Calculations on monoclinic Ti₁₂FeCo₃ (C2/m, monoclinic) with DFT-r2SCAN yield a volume of 14.8 Å^3/atom.

With DFT-r2SCAN, we obtain for orthorhombic CaMg₂CdTeSe₃ (Immm, orthorhombic) a volume of 24.4 Å^3/atom.

With DFT (LDA), we obtain for InBi (I4/m) a volume of 28.7 Å^3/atom. When InBi (P4/nmm) is measured, the volume is 29.88 Å³/atom (diffraction).

With DFT-PBEsol, we obtain for Ti2Se (C2/m) a volume of 17.5 Å^3/atom. In experiments on Ti2Se (Pnnm), the volume is 16.46 Å³/atom (diffraction).

Calculations on monoclinic Ir₃Se₂Te₄ (C2/m, monoclinic) with PET-OMat-S (machine-learned potential) yield a volume of 23.0 Å^3/atom.

Calculations on BaLaCuS3 (P21/m) with DFT-r2SCAN yield a volume of 26.4 Å^3/atom.

Calculations on cubic Ti₆AlSnC₂ (Fm3̄m, cubic) with DFT-HSE06 yield a volume of 14.6 Å^3/atom.

With r2SCAN+rVV10, we obtain for triclinic CdHg₂SeO₆ (P1̄, triclinic) a volume of 15.2 Å^3/atom. As measured, it has a volume of 15.30 Å³/atom (diffraction).